Task: estimate the MACE-MPA-0 (machine-learned potential) result for Sc$_{4}$Sb$_{2}$O [I4/mmm, No. 139].
Answer: volume 20 Å³ per atom

Q: What does DFT (PBEsol) give for V$_{2}$Se$_{5}$ [I4/mmm, No. 139]?
A: The volume is 33 Å³ per atom.

Q: What does DFT (PBEsol) give for Sn3SeTe2 [P-3m1] (+2.4% biaxial strain in the (0001) plane, other dimensions held) (remark: without LO-TO splitting)?
A: The highest zone-center phonon frequency is 133 cm⁻¹.

Task: estimate the PET-OMAD-S (machine-learned potential) result for Mg$_{2}$AgZn [Fm$\bar{3}$m, No. 225].
Answer: volume 17 Å³ per atom

Task: estimate the DFT (PBE) result for ordered Sn$_{0.25}$Si$_{0.25}$Ge$_{0.5}$ [P$\bar{4}$m2, No. 115] (uniaxial [001] strain of +1.2%) (remark: without LO-TO splitting).
Answer: highest zone-center phonon frequency 352 cm⁻¹

Q: What does SevenNet-l3i5 (machine-learned potential) give for BaCaZr$_{2}$O$_{6}$ [P4/mmm, No. 123]?
A: The elastic constant C44 is 44.72 GPa, the Poisson's ratio (Hill average) is 0.297, the longitudinal speed of sound in a polycrystal is 6.973 km/s, the transverse speed of sound in a polycrystal is 3.744 km/s and the elastic Debye temperature is 505.8 K.

Q: What does rev-vdW-DF2 give for a sheet of GeSb$_{2}$Se$_{4}$ (uniaxial ΔL/L$_{0}$ = +2% along the in-plane direction orthogonal to a shortest lattice vector) (remark: doubtful)?
A: The work function is 5.1 eV.

Q: What does PET-MAD-S 1.6 (machine-learned potential) give for GeHf$_{2}$N$_{4}$ [I$\bar{4}$2d, No. 122]?
A: The volume is 13 Å³ per atom.

Q: What does DFT (PBE) give for Lu$_{2}$PtCoC$_{2}$ [Pmmm, No. 47] (remark: doubtful: it includes the strain energy of another functional's geometry)?
A: The formation energy is -0.4 eV per atom.

Task: estimate the r2SCAN meta-GGA result for awaruite (Ni$_{3}$Fe).
Answer: computed band gap 0.0 eV

Task: estimate the HSE06 hybrid DFT result for Sn$_{3}$TeSe$_{3}$S$_{2}$ [R3, No. 146].
Answer: computed band gap 1.0 eV

Q: What does MACE-MPA-0 (machine-learned potential) give for NbAlN2 [P-3m1] (-2.4% biaxial strain in the (0001) plane) (remark: without LO-TO splitting)?
A: The highest zone-center phonon frequency is 694 cm⁻¹.

Q: What does PET-OMAD-S+D3(BJ) (machine-learned potential) give for ordered GaTe$_{0.25}$Se$_{0.75}$ [P3m1, No. 156]?
A: The shear modulus (Hill average) is 21.69 GPa, the Young's modulus (Hill average) is 54.67 GPa, the energy relative to the P-3m1 order with 17% unlike pairs is -0.018 meV/atom and the Poisson's ratio (Hill average) is 0.260.

Q: What does rev-vdW-DF2 give for PbMgSe$_{2}$ [Cm, No. 8]?
A: The mean electron effective mass is 0.14 electron masses.

Q: What does r2SCAN meta-GGA give for beta-silicon nitride (remark: without LO-TO splitting)?
A: The highest zone-center phonon frequency is 1069 cm⁻¹.
Experiment gives it a highest zone-centre phonon of 1047 cm⁻¹ (Raman).

Task: estimate the DFT (PBE) result for Nb$_{4}$Co$_{7}$Cu [P2/m, No. 10].
Answer: volume 13 Å³ per atom

Q: What does PBE+D3(BJ) give for SnO [Pmn21]?
A: The lattice constant a is 3.347 Å, the lattice constant b is 5.718 Å, the density is 5.977 g/cm³, the mean distance to the nearest neighbour is 2.149 Å, the shortest distance from O to its first shell of neighbours is 2.149 Å and the longest distance from O to its first shell of neighbours is 2.163 Å.
Experimentally, SnO (tetragonal, PbO (red) type, P4/nmm) has a density of 6.4 g/cm³ (X-ray).

Q: What does DFT-LDA give for Mn2IrCoGe2 [P-6m2]?
A: The density of states within about 0.2 eV of the Fermi level is 0.737 states/eV per atom, the spin polarisation near the Fermi level is -3.69 % and the largest spin moment on one atom is 2.678 μB.

Q: What does GFN1-xTB (tight binding) give for Co$_{7}$NiSi$_{8}$ [R3, No. 146]?
A: The volume is 12 Å³ per atom.

Task: estimate the DFT-LDA result for SrCN$_{2}$ (strontium cyanamide) [R$\bar{3}$m, No. 166] (remark: doubtful).
Answer: density of states within about 0.2 eV of the Fermi level 0.256 states/eV per atom

Task: estimate the HSE06@PBE result for Cd3HgZn2Se6 [P3m1].
Answer: computed smallest direct gap 0.924 eV

Task: estimate the DFT (PBEsol) result for PdPtGeSi [Pm, No. 6].
Answer: volume 15 Å³ per atom

Q: What does DFT (PBE) give for T′-phase neodymium cuprate?
A: The volume is 13 Å³ per atom.
Experimentally, it has a volume of 13.45 Å³/atom (20 K, diffraction).

Task: estimate the revPBE result for Ni$_{4}$MgSi [P$\bar{6}$m2, No. 187] (under 10 GPa).
Answer: volume 11 Å³ per atom